Computed values

1. BCuS₂ (space group I-42d): HSE computed min. direct gap 2.76 eV [observed: optical gap = 3.61 eV (at an unstated temperature, by diffuse reflectance, on a powder)]
2. nickel hydrazinium sulfate (space group P-1): HSE computed min. direct gap 5.55 eV
3. ZrWO4 (space group P2/c): HSE computed min. direct gap 1.66 eV, computed band gap including spin-orbit coupling 1.47 eV
4. Ga₃Rb (space group I-4m2): HSE computed min. direct gap 0.78 eV, computed band gap including spin-orbit coupling 0.57 eV
5. K2ZrSi3O9 (space group P63/m): HSE computed min. direct gap 6.92 eV
6. AlZrTaO6 (space group P42nm): HSE computed min. direct gap 4.41 eV
7. Ge₂Se₃ (space group P2₁/c): HSE computed min. direct gap 1.31 eV, computed band gap including spin-orbit coupling 1.15 eV [observed: Ge2Se3 (amorphous): optical gap = 1.8 eV]
8. Ga4GeSb2Se (space group I-42m): HSE computed min. direct gap 0.66 eV, computed band gap including spin-orbit coupling 0.46 eV
9. AgGaTe2 (space group I-42d): HSE computed min. direct gap 1.18 eV [observed: band gap = 1.32 eV (chalcopyrite, 298 K, direct)]
10. HfK₂O₃ (space group P6₃/mcm): HSE computed min. direct gap 5.77 eV
11. As₂Ba₂Se₅ (space group P2₁): HSE computed min. direct gap 1.70 eV, computed band gap including spin-orbit coupling 1.59 eV [observed: band gap = 1.45 eV (monoclinic As2Ba2Se5 type, powder, diffuse reflectance)]
12. AgAlFe₂Te₄ (space group I-42m): HSE computed min. direct gap 2.26 eV
13. PdSnZr (space group F-43m): HSE computed min. direct gap 1.46 eV
14. Mg₂N₃Ta (space group Cmc2₁): HSE computed min. direct gap 4.33 eV, computed band gap including spin-orbit coupling 4.14 eV
15. Cu₂GeMgTe₄ (space group I-42m): HSE computed min. direct gap 0.92 eV
16. half-Heusler LiZnAs (space group F-43m): HSE computed min. direct gap 1.59 eV [observed: band gap = 1.51 eV (300 K, optical absorption edge)]
17. NaRb₂Se₄Ta (space group Fddd): HSE computed min. direct gap 2.85 eV, computed band gap including spin-orbit coupling 2.81 eV
18. double perovskite La₂O₆PtZn: HSE computed min. direct gap 3.35 eV
19. Ga₃S₆Sc (space group R3): HSE computed min. direct gap 2.21 eV
20. Cr₃O₈Zn₂ (space group P6₃mc): HSE computed min. direct gap 2.02 eV, volumetric mass density 5.10 g/cm3, E_hull (compound itself excluded from the hull) 120 meV per atom
21. CaZn(CO3)2 (space group R-3): HSE computed min. direct gap 7.14 eV
22. AlKO₃Rb₂ (space group Cmme): HSE computed min. direct gap 4.60 eV
23. double perovskite AgCs₂F₆In (space group Fm-3m): HSE computed min. direct gap 4.09 eV
24. Cl₃La₃N₂ (space group Cmcm): HSE computed min. direct gap 2.73 eV, computed band gap including spin-orbit coupling 2.25 eV
25. RbMgBr3 (space group P63/mmc): HSE computed min. direct gap 5.23 eV
26. EuF₇Hf (space group P2₁/m): HSE computed min. direct gap 5.16 eV
27. Ag2CdSiTe3Se (space group P1): HSE computed min. direct gap 1.49 eV
28. AlCoF₅ (space group Immm): HSE computed min. direct gap 5.19 eV, volumetric mass density 3.68 g/cm3, E_hull (compound itself excluded from the hull) 35 meV per atom
29. pyrite-type MgSe₂ (space group Pa-3): HSE computed min. direct gap 2.83 eV
30. Cu2InAlS4 (space group I-4): HSE computed min. direct gap 2.07 eV
31. S₂SeZn₃ (space group Cc): HSE computed min. direct gap 2.99 eV
32. Zn3In2Te6 (space group R3): HSEsol computed min. direct gap 1.55 eV, volumetric mass density 5.79 g/cm3, E_hull (compound itself excluded from the hull) 18 meV per atom